{"compound": "Au", "space_group": "Fm-3m", "system": "Hf at a substitutional site (Hf_Au), 1 in 27", "method": "DFT (r2SCAN)", "cell parameter a [angstrom]": 4.133, "average bond length at the dopant site (12 nearest neighbors) [angstrom]": 2.895, "relative change in volume per atom [%]": 0.707}
{"compound": "BaB6", "space_group": "Pm-3m", "system": "Ba-site Ca (Ca_Ba), 1 in 8", "method": "DFT (r2SCAN)", "cell parameter a [angstrom]": 4.252, "average bond length at the dopant site (24 nearest neighbors) [angstrom]": 3.115, "relative change in volume per atom [%]": -1.061}
{"compound": "Pd3CuGa2", "space_group": "C2/c", "method": "DFT (r2SCAN)", "cell parameter a [angstrom]": 7.293, "unit-cell edge length b [angstrom]": 13.16, "cell length c [angstrom]": 5.118}
{"compound": "In3Al2As2Sb3", "space_group": "Cm", "system": "Al-site Hg (Hg_Al) (site 2 of 2), 1 in 6", "method": "DFT (r2SCAN)", "cell parameter a [angstrom]": 7.584, "unit-cell edge length b [angstrom]": 4.381, "cell length c [angstrom]": 18.39, "average bond length at the dopant site (4 nearest neighbors) [angstrom]": 2.769, "relative change in volume per atom [%]": 0.381}
{"compound": "RbCrSe2", "space_group": "R3m", "method": "DFT (r2SCAN)", "cell parameter a [angstrom]": 3.850, "cell length c [angstrom]": 23.26, "ρ [g/cm³]": 4.928, "mean nearest-neighbour (NN) spacing [angstrom]": 2.782, "minimum distance between any two atoms [angstrom]": 2.588}
{"compound": "B-V2O5", "space_group": "C2/c", "system": "Ag substituting for V, 1 in 8", "method": "DFT (r2SCAN)", "cell parameter a [angstrom]": 12.01, "unit-cell edge length b [angstrom]": 4.670, "cell length c [angstrom]": 5.290, "average bond length at the dopant site (3 nearest neighbors) [angstrom]": 1.985, "relative change in volume per atom [%]": 1.168}
{"compound": "Pd5Si", "space_group": "Cmcm", "method": "DFT (r2SCAN)", "cell parameter a [angstrom]": 2.902, "unit-cell edge length b [angstrom]": 15.86, "cell length c [angstrom]": 7.609}
{"compound": "AgInPtO4", "space_group": "Imma", "system": "In-site Pb (Pb_In), 1 in 4", "method": "DFT (r2SCAN)", "cell parameter a [angstrom]": 6.270, "unit-cell edge length b [angstrom]": 6.652, "cell length c [angstrom]": 9.247, "average bond length at the dopant site (6 nearest neighbors) [angstrom]": 2.375, "relative change in volume per atom [%]": 2.034}
{"compound": "chalcopyrite ZnSiAs2", "space_group": "I-42d", "system": "Ge substituting for Zn, 6.25% Ge", "method": "DFT (r2SCAN)", "cell parameter a [angstrom]": 5.632, "cell length c [angstrom]": 10.92, "average bond length at the dopant site (4 nearest neighbors) [angstrom]": 2.625, "relative change in volume per atom [%]": 0.909}
{"compound": "Ti2VSi6", "space_group": "C222", "method": "DFT (r2SCAN)", "cell parameter a [angstrom]": 4.636, "unit-cell edge length b [angstrom]": 8.078, "cell length c [angstrom]": 6.468}
{"compound": "Mg2ZnN2", "space_group": "C2/m", "method": "DFT (r2SCAN)", "cell parameter a [angstrom]": 11.13, "unit-cell edge length b [angstrom]": 3.872, "cell length c [angstrom]": 7.378, "ρ [g/cm³]": 3.557, "mean nearest-neighbour (NN) spacing [angstrom]": 1.974, "lattice parameter β (conventional cell) [deg]": 123.5}
{"compound": "Ba2Mg3Ag", "space_group": "R-3m", "system": "Ba-site Zr (Zr_Ba), 1 in 8", "method": "DFT (r2SCAN)", "cell parameter a [angstrom]": 6.290, "cell length c [angstrom]": 15.77, "average bond length at the dopant site (16 nearest neighbors) [angstrom]": 3.592, "relative change in volume per atom [%]": -5.287}
{"compound": "Co2NiAl5", "space_group": "R-3m", "method": "DFT (r2SCAN)", "cell parameter a [angstrom]": 2.716, "cell length c [angstrom]": 51.59}
{"compound": "orthorhombic BaTiO3", "method": "DFT (PBEsol)", "cell parameter a [angstrom]": 3.954, "unit-cell edge length b [angstrom]": 5.655, "cell length c [angstrom]": 5.672, "expt.": "a = 3.983, b = 5.675, c = 5.692 Å (neutron diffraction, on the paper's own axes)"}
{"compound": "SrPdIn4", "space_group": "Cmcm", "method": "DFT (r2SCAN)", "cell parameter a [angstrom]": 4.601, "unit-cell edge length b [angstrom]": 17.17, "cell length c [angstrom]": 7.502, "ρ [g/cm³]": 7.322, "mean nearest-neighbour (NN) spacing [angstrom]": 2.888, "average distance from In to the nearest atom [angstrom]": 2.836}
{"compound": "L12 TiPt3", "space_group": "Pm-3m", "system": "Mg substituting for Ti, 1 in 8", "method": "DFT (r2SCAN)", "cell parameter a [angstrom]": 3.920, "average bond length at the dopant site (12 nearest neighbors) [angstrom]": 2.805, "relative change in volume per atom [%]": -0.040}